When rubidium manganese trichloride (RbMnCl₃) (P6₃/mmc, hexagonal) is calculated with r²SCAN+U, the computed band gap is 4.50 eV.
When K2NaGaAs2 (Ibam) is calculated with r2SCAN, the computed band gap is 1.41 eV.
When Li3ScBr6 (C2) is calculated with r²SCAN+rVV10, the computed band gap is 3.57 eV.
We ran HSE06 on KSn₂Cl₅ (I4/mcm, tetragonal) and found that its computed band gap is 3.74 eV.
When Lu₂GaAlO₆ (Ibca, orthorhombic) is calculated with HSE06, the computed band gap is 5.50 eV.
When La₂InSn₂ (Immm, orthorhombic) is calculated with r2SCAN, the computed band gap is 0.00 eV.
We ran HSE06 on CsCdP (P6₃/mmc, hexagonal) and found that its computed band gap is 1.07 eV.
In experiments on LaCl3 (P63/m), the optical gap is 6.53 eV (10 K, luminescence excitation spectrum). We ran HSE06 on LaCl3 (P63/mmc) and found that its computed band gap is 4.89 eV.